DFT results

* zirconium carbosulfide MAX phase, ε$_{biax}$ = +3% in the (10$\bar{1}$0) plane, all other strains zero: DFT (r2SCAN) room-temperature resistivity 21.3 micro-ohm cm [measured: unstrained Zr2CS (211 MAX phase, hexagonal, P63/mmc): resistivity 176 μΩ cm (ceramic, 99.2% dense, 293.15 K, four-probe)]
* Au$_2$CrO$_2$ (gold chromium oxide) in P$\bar{3}$m1, ε$_{biax}$ = +1% in the (0001) plane, all other strains zero: MS-PBEl (remark: doubtful) density of states within about 0.2 eV of the Fermi energy 0.362 states/eV per atom
* Hf$_2$ZrAlC$_4$ (hafnium zirconium aluminum carbide) in Pmmm: SevenNet-l3i5 (machine-learned potential) volume per atom 12.3 Å^3/atom
* Y$_2$GeS in R$\bar{3}$m: r2SCAN+SOC calculated E$_g$ 0.00 eV